Computed values

## ZrSiC2 in P-4m2
r2SCAN results
lowest zone-center optical phonon frequency (negative if imaginary): 236.5 cm^-1

## Hg3S2Se in I-4m2
SG4 results
calculated VBM–CBM gap: 0.00 eV

## C₃Ge₃Si₄ in #8
r2SCAN results
lattice constant a: 18.37 angstrom
b-axis length: 3.350 angstrom
c-axis length: 4.806 angstrom
calculated density: 4.258 g/cm³
average nearest-neighbor distance ⟨dNN⟩: 2.014 angstrom
β (conventional cell): 105.0 deg

## As₂CdK₄ in #166
HSE06 results
formation enthalpy: -0.48 eV per atom

## Ru5CoPd3Pt in Pmm2
MACE-MPA-0 (machine-learned potential) results
volume per atom: 14.1 A^3/atom

## 2H-niobium diselenide
vdW-DF3-opt2 results
remark: doubtful: a label or description may not fit the structure that was computed
volume per atom: 22.0 A^3/atom
measured: volume 21.44 Å³/atom (diffraction)

## As₄Ga₂Sr₃ in #15, under biaxial strain of +0.8% in the (100) plane
HSE06 results
calculated smallest direct gap: 1.458 eV
strain energy per atom: 0.840 meV per atom
average in-plane normal stress (+ tensile, − compressive): 0.739 GPa

## magnesium metasilicate post-perovskite
r2SCAN results
electron effective mass m*: 0.39 m_e

## Ti4WC4N in R-3m
PBEsol+DMFT results
maximum dynamically screened moment of a d shell in the paramagnetic state: 0.047 μ_B
largest instantaneous d-shell magnetic moment: 1.507 μ_B
quasi-particle mass in units of the bare band mass: 1.076

## AlCuF₆Rb in #149
MS-B86bl results
spin polarization around the Fermi energy: -100 %
largest on-site spin moment: 0.774 μ_B

## AgGaS₂ (silver gallium sulfide) in #156, uniaxial strain ε = -1.5% along [112̄0]
LDA results
volume per atom: 17.7 A^3/atom
measured: unstrained AgGaS2 (I-42d): volume 21.30 Å³/atom (diffraction)

## Ge₂PdPtV₂ in #26
r2SCAN results
remark: not the ground state
calculated VBM–CBM gap: 0.00 eV

## F₃Ge₃O₄P in #1
PBEsol results
harmonic average of the effective mass of holes over crystal directions: 2.038 m_e

## C₂CuGaMn₄ in #187
PBEsol+DMFT results
maximum dynamically screened moment of a d shell in the paramagnetic state: 2.386 μ_B
largest instantaneous d-shell magnetic moment: 2.859 μ_B

## Ta3Rh5 in Cmmm, -2.4% biaxial strain in the (010) plane
PET-OMat-S (machine-learned potential) results
volume per atom: 15.2 A^3/atom

## CaF₂I₂Rb₂ in #139
PET-MAD-S 1.6 (machine-learned potential) results
lowest zone-center optical phonon frequency (negative if imaginary): 38.72 cm^-1

## anti-La2O3-type magnesium nitride
optB88-vdW results
electron effective mass m*: 0.17 m_e

## Al₃Co₂W₃ in #189, under biaxial strain of +2.4% in the (112̄0) plane
HISS results
calculated VBM–CBM gap: 0.00 eV

## LuO₄W in #88
PET-MAD-S 1.6 (machine-learned potential) results
volume per atom: 12.0 A^3/atom

## CuNi₂S₄V in #111
PET-OMat-S (machine-learned potential) results
Hill shear modulus: 21.52 GPa
Young's modulus (Voigt–Reuss–Hill average): 55.02 GPa
C11: 91.12 GPa
C12: 18.51 GPa
C13: 16.71 GPa
C33: 86.14 GPa

## W2SSe3 in P3m1
r2SCAN+D3(BJ) results
calculated VBM–CBM gap: 1.05 eV

## Bi₇SbSe₁₂ in #6, in the Bi₇SbS₁₂ lattice
HSE12 results
calculated VBM–CBM gap: 1.40 eV

## Ga₂SeTi₆ in #225
MACE-MPA-0 (machine-learned potential) results
isotropic aggregate VP: 5.268 km s⁻¹
transverse acoustic velocity vT in polycrystalline form: 2.314 km s⁻¹
θD^el: 297.1 K

## Fe4Pt4Ni in I4/mmm, at 16 GPa
PBEsol results
lattice constant a: 7.904 angstrom
c-axis length: 3.559 angstrom
calculated density: 15.87 g/cm³
average nearest-neighbor distance ⟨dNN⟩: 2.547 angstrom
distance from iron to the closest atom in its first coordination shell: 2.523 angstrom
first-shell Fe bond distance (max.): 2.688 angstrom